Simulation summary

crystal, symmetry, case, method, remark, cell volume per atom [Å3/atom], expt.
Mn5Ni, Amm2, -, r2SCAN, -, 10.4, -
C15 ScCo2, -, -, optB86b-vdW, doubtful, 13.0, volume 13.63 Å³/atom (diffraction)
AuVF6, R-3, -, PET-MAD-S 1.6+D3(BJ) (machine-learned potential), -, 13.6, -
K2SnF6, Fm-3m, -, r2SCAN, -, 16.5, -
OCl2, I41/amd, pressurized to 2 GPa, r2SCAN+D3(BJ), -, 19.0, -
α-nickel(II) molybdate, -, (001)-plane biaxial strain: +0.8%, r2SCAN+rVV10, -, 12.1, -
molybdite (molybdic oxide), -, -, rev-vdW-DF2, -, 12.8, volume 12.69 Å³/atom (diffraction)
C2H9N4O4P, Cc, pressurized to 1 GPa, r2SCAN+D3(BJ), -, 8.4, "C2H9N4O4P (Cc) at ambient pressure: volume 9.31 Å³/atom (293 K, diffraction)"
CdV2Se4, C2/m, -, r2SCAN, -, 20.1, -
BaPd2Ga, R-3m, (0001)-plane biaxial strain: -1%, PBEsol, -, 22.7, -
ordered CuBS1.5Se0.5, C2, "C2 site ordering, fraction of unlike pairs = 42%", HSE06, -, 14.8, -
WGe2 (tungsten digermanide), I4/mmm, (001)-plane biaxial strain: +1.2%, r2SCAN, -, 15.3, -